Calculations on Pb₂ZrNbO₆ (P4/mmm) (+2.4% shear deformation between [110] and [001]) with DFT (PBE) yield a theoretical band gap of 0.0 eV.
Calculations on AuCrS₂ (P3̄m1) (in the unit cell of AuCrSe₂) with DFT (PBE) yield a theoretical band gap of 0.0 eV.
With GFN1-xTB (tight binding), we obtain for a two-dimensional structure of zirconium disulfide (in-plane uniaxial ε = +4.8%, ⊥ shortest lattice translation, other dimensions kept constant) a theoretical band gap of 1.0 eV.
With HSE06@PBE, we obtain for YSi₂TaO₈ (I4̄m2) (uniaxially strained by +1% along [100]) a theoretical band gap of 5.3 eV.
Calculations on LaLuY2O6 (Pm) (-1% uniaxial strain along [010]) with hybrid DFT (HSE06) yield a theoretical band gap of 5.4 eV.
With PBE0, we obtain for TiO2 (P3221) (+1.6% biaxial strain in the (0001) plane, other dimensions held) a theoretical band gap of 5.7 eV. In experiments on unstrained TiO2 (phase not stated), the band gap is 3.2 eV (bulk).
With DFT (r2SCAN), we obtain for 2H-zinc sulphide (+2.4% isotropic strain within the (0001) plane) a theoretical band gap of 2.4 eV. As measured, unstrained ZnS (2H, P63mc) has a band gap of 3.91 eV (2 K, gap at Gamma).
With HSE06@PBE, we obtain for RbAlO2 (Fd-3m) (on the lattice of CsAlO2) a theoretical band gap of 5.0 eV.
Calculations on Co₄VZrSi₄ (C2/m) with DFT (PBE) yield a theoretical band gap of 0.0 eV.
With HSEsol, we obtain for Sb₂TiAlO₆ (Pmm2) a theoretical band gap of 0.0 eV.
Calculations on α-LiFeO2-type lithium indium oxide (-2.4% isotropic strain within the (001) plane) with GLLB-SC yield a theoretical band gap of 3.7 eV. In the lab, LiInO2 (I41/amd) shows an optical gap of 4.0 eV (from a Tauc plot, at an unstated temperature, by diffuse reflectance, on a powder).
Calculations on Li2BiSbS4 (Pmma) with mBJ yield a theoretical band gap of 0.0 eV.
With DFT (PBEsol), we obtain for HfSnSi₂O₈ (I4̄m2) (+2% isotropic strain within the (110) plane) a theoretical band gap of 2.6 eV.
With DFT (r2SCAN), we obtain for BST50 (Cmmm) (in the unit cell of BaSrHf₂O₆) a theoretical band gap of 1.9 eV. In the lab, Ba0.5Sr0.5TiO3 (alloy, Pm-3m) shows an optical gap of 3.96 eV (film).
Calculations on gallium phosphide (-3% (001) biaxial strain, out-of-plane dimension fixed) with GW (G0W0@PBE) yield a theoretical band gap of 2.0 eV. Experiment gives unstrained GaP (sphalerite, F-43m) a band gap of 2.35 eV (298 K).
With mBJ, we obtain for GeSi₂ (Cm) (uniaxially strained by +1.5% along [001]) a theoretical band gap of 1.0 eV.
Calculations on SnMoS₄ (P2/m) with MS2 yield a theoretical band gap of 0.0 eV.
With rev-vdW-DF2, we obtain for Zr₂Ti₂NbN₅ (C2/m) a theoretical band gap of 0.0 eV.
With DFT-LDA, we obtain for HfVNb₂N₄ (P2/m) (-0.8% isotropic strain within the (100) plane) a theoretical band gap of 0.0 eV.
Calculations on CaTi2SnO6 (Fm-3m) with DFT (PBE) yield a theoretical band gap of 1.4 eV.
With DFT (r2SCAN), we obtain for Ge₂ZrTiO₆ (Pmm2) a theoretical band gap of 1.9 eV.
Calculations on rubidium bromide (Pm3̄m) (in the unit cell of CsBr) with GW (G0W0@LDA) yield a theoretical band gap of 6.0 eV. In the lab, unstrained RbBr (rock salt, Fm-3m) shows a band gap of 7.2 eV (mostly low-temperature values).
With HSE06@PBE, we obtain for GaAl₃PSbAs₂ (Amm2) (+2.4% isotropic strain within the (001) plane) (remark: doubtful: the k-points may have missed a band edge, or a crossing of bands) a theoretical band gap of 1.2 eV.
Calculations on Li2CdSiO4 (C2221) (+1.5% uniaxial strain along [001], other dimensions held) with HSE06@PBE yield a theoretical band gap of 4.4 eV.